Sn4TeSSe2 in P4/mmm, 3 + 3 superlattice | DFT (PBE) (remark: doubtful: differences from other cells or methods may come from unequal k-meshes, smearings or other settings) | density 5.796 g/cm³ | mean distance to the nearest neighbour 2.968 Å | lattice constant a 4.319 Å | mean distance from S to its 6 nearest neighbours 3.008 Å | mean distance from Te to its 6 nearest neighbours 3.094 Å
MoS2, atomically thin sheet, parallel bilayer, S-on-S stacking | hybrid DFT (HSE06) | ionization potential 6.13 eV
alpha-Zr in P63/mmc | DFT (PBE) | volume 23.4 Å³/atom [observed: volume 23.28 Å³/atom (diffraction)]
Al3PAs2 in I-4m2, #119 | GW (G0W0 from PBEsol) | computed band gap 2.09 eV
ScInGa2O6 in R3, 1 + 1 superlattice | SevenNet-l3i5 (machine-learned potential) | shear modulus (Hill average) 65.99 GPa | Young's modulus (Hill average) 174.1 GPa | highest zone-centre vibration of the computed cell 607.6 cm⁻¹ | Poisson's ratio (Hill average) 0.319 | longitudinal speed of sound in a polycrystal 6.526 km/s | transverse speed of sound in a polycrystal 3.364 km/s
TaPbS2 in P63/mmc | PET-OMAD-S (machine-learned potential) | formation energy -0.95 eV/atom
wurtzite ZnSe | BLYP+D3 | volume 23.4 Å³/atom [observed: volume 22.39 Å³/atom (diffraction)]
ZrS2, atomically thin sheet, 180°-twisted bilayer, S-on-S stacking | DFT (r2SCAN) | computed band gap 1.26 eV
SnGe3Te4 in Cm, #8 | DFT (r2SCAN) | volume 29.2 Å³/atom
heazlewoodite-type Ni3Se2 | DFT (PBE) (remark: doubtful: it includes the strain energy of another functional's geometry) | formation energy -0.21 eV/atom [observed: formation enthalpy -179.5 kJ/mol (298.15 K, direct reaction calorimetry)]
AlAg in Pmma, #51, (1,1) superlattice | PET-MAD-S 1.6 (machine-learned potential) | volume 16.4 Å³/atom [observed: AlAg (R-3m): volume 17.18 Å³/atom (diffraction)]
InGaSeTe, atomically thin sheet, two stacked monolayers, same orientation, selenium over hollow sites | PBE+D3(BJ) | computed band gap 1.05 eV